DFT results

- alpha-PbO<sub>2</sub> (#60): HSE06 (remark: doubtful: it includes the strain energy of another functional's geometry) formation enthalpy -0.79 eV per atom [observed: formation enthalpy -265.95 kJ/mol (α (columbite type))]
- Mn<sub>2</sub>Ti<sub>2</sub>CSi<sub>2</sub> (#139): HSE06 calculated energy gap 0.00 eV
- VSe (#194): PBEsol+DMFT (remark: not the ground state) largest local d moment surviving at long times in the paramagnet 2.948 μ_B, largest instantaneous d-shell magnetic moment 3.098 μ_B
- Sc2InAlN4 (P4mm): r²SCAN0 calculated energy gap 2.27 eV
- Au2ZnSiSe4 (Pmn21), -3% uniaxial strain along [001]: PBEsol strain energy E<sub>s</sub> 3.646 meV atom⁻¹, σ<sub>uniaxial</sub> (tensile > 0) -1.680 GPa
- C<sub>6</sub>At<sub>6</sub> (#14): r²SCAN+D3(BJ) bulk modulus 18 GPa
- Ba2SrIrO6 (Fm-3m): HSE06 net magnetic moment μ 0.30 μB per atom
- OsRhPtNi (#47), +3.6% biaxial strain in the (010) plane: MVS calculated energy gap 0.00 eV
- MgCdHg2S4 (Pmm2): SCAN+rVV10 harmonic average of the effective mass of holes over crystal directions 0.295 m_0
- KMg<sub>4</sub>Bi<sub>3</sub> (#123): TM volume per atom 30.7 Å3/atom
- C<sub>2</sub>P<sub>2</sub>O<sub>6</sub>Te<sub>2</sub> (#15), at 6 GPa: r²SCAN+D3(BJ) density 5.138 g cm⁻³, mean nearest-neighbor separation 1.568 Å, average of the 2 shortest interatomic distances from the Te site 2.198 Å
- AgAu<sub>3</sub>Hg<sub>4</sub>S<sub>4</sub> (#2), +3% biaxial strain in the (100) plane: HSE06 lattice parameter a 6.460 Å, lattice parameter b 7.254 Å, length of lattice vector c 7.827 Å, density 8.301 g cm⁻³, mean nearest-neighbor separation 2.363 Å, minimum first-shell coordination distance d<sub>min</sub> of Hg 2.421 Å
- Sn<sub>2</sub>Ge<sub>2</sub>Pb<sub>3</sub> (#160): WC density of states N(E) averaged over approximately E<sub>F</sub> ± 0.4 eV 0.221 states/eV per atom
- Ba<sub>5</sub>As<sub>3</sub> (#193): r²SCAN volume per atom 37.9 Å3/atom
- Cr<sub>2</sub>NiAg (#123), on the lattice of Cr2NiCu: LDA density of states N(E) averaged over approximately E<sub>F</sub> ± 0.4 eV 1.088 states/eV per atom, largest local magnetic moment (spin contribution) 0.601 μ_B, MCA energy (positive for easy-axis anisotropy) 0.004 meV atom⁻¹, MAE density (easy axis if positive) 0.053 MJ/m³, m<sub>L</sub> (most magnetic element) 0.000 μ_B
- C<sub>26</sub>H<sub>18</sub>Se<sub>2</sub> (#2), at 2 GPa: r²SCAN+D3(BJ) lattice parameter a 9.636 Å, lattice parameter b 9.990 Å, length of lattice vector c 10.37 Å, density 1.910 g cm⁻³, mean nearest-neighbor separation 1.170 Å, minimum first-shell coordination distance d<sub>min</sub> of Se 1.906 Å [observed: C26H18Se2 (P-1): a = 10.598, b = 11.575, c = 9.947 Å (single crystal, 292.2 K, single-crystal X-ray diffraction, on the paper's own axes)]
- LiBi4Nb3O14 (C2/c), +3% shear strain between [001] and [010]: rev-vdW-DF2 calculated energy gap 2.90 eV [observed: unstrained LiBi4Nb3O14 (C2/c): band gap 3.0 eV]
- SnCu<sub>2</sub>SbBi<sub>2</sub> (#8): PBEsol (remark: without LO-TO splitting) maximum zone-center phonon frequency (no LO-TO splitting) 166 cm-1
- CsKS (#62): PET-OMat-S+D3(BJ) (machine-learned potential) isotropic shear modulus μ (Hill approximation) 10.00 GPa, Hill Young's modulus E<sub>H</sub> 25.60 GPa, ν (Hill average) 0.280, polycrystalline P-wave velocity 3.150 km s⁻¹, transverse wave speed c<sub>T</sub> in a polycrystalline solid 1.742 km s⁻¹, Debye temperature from elastic wave velocities 177.9 K
- Pt<sub>2</sub>CuAl<sub>4</sub> (#166): LDA (remark: doubtful: it includes the strain energy of another functional's geometry) formation enthalpy -0.77 eV per atom
- VPd (P4/mmm): r²SCAN density of states N(E) averaged over approximately E<sub>F</sub> ± 0.4 eV 0.938 states/eV per atom
- BaAuZn<sub>2</sub>Pb (#107): PBEsol calculated energy gap 0.00 eV
- Na<sub>2</sub>NiO<sub>3</sub> (#12): PBEsol isotropic shear modulus μ (Hill approximation) 64.47 GPa, Hill Young's modulus E<sub>H</sub> 161.7 GPa, ν (Hill average) 0.254, polycrystalline P-wave velocity 6.829 km s⁻¹, transverse wave speed c<sub>T</sub> in a polycrystalline solid 3.921 km s⁻¹
- WMn<sub>2</sub>AlB<sub>4</sub> (#47): HSE06 (remark: doubtful) formation enthalpy -0.14 eV per atom
- SnGeSe2 (Imma): optB88-vdW (remark: doubtful: it includes the strain energy of another functional's geometry) formation enthalpy -0.37 eV per atom
- AgInSe<sub>2</sub> (#6), Pm order with 67% unlike pairs: OFR2 calculated energy gap 0.00 eV [observed: AgInSe2 (chalcopyrite, I-42d): band gap 1.2 eV (298 K)]
- Nb<sub>2</sub>Cr<sub>3</sub>Mo (#166): PBEsol volume per atom 14.3 Å3/atom
- HfZr<sub>2</sub>N (#36), -4.5% biaxial strain in the (010) plane: PBEsol density of states N(E) averaged over approximately E<sub>F</sub> ± 0.2 eV 0.661 states/eV per atom, strain energy E<sub>s</sub> 63.73 meV atom⁻¹, average in-plane normal stress (+ tensile, − compressive) -13.70 GPa
- tetragonal KZn4Bi3 (P4/mmm, tetragonal): HSE06 (remark: doubtful: it includes the strain energy of another functional's geometry) formation enthalpy -0.09 eV per atom
- CClN (#59), at 4.5 GPa: HSE06+D3 wavenumber of the lowest-lying optical phonon at the Brillouin zone centre (negative if imaginary) 95.97 cm-1
- Sn<sub>2</sub>CrTe<sub>2</sub>F<sub>2</sub> (#115), +3% biaxial strain in the (001) plane: r²SCAN (remark: not the ground state) volume per atom 23.8 Å3/atom
- Na2MgHgF6 (R3), R3 order with 50% unlike pairs: r²SCAN formation enthalpy -2.82 eV per atom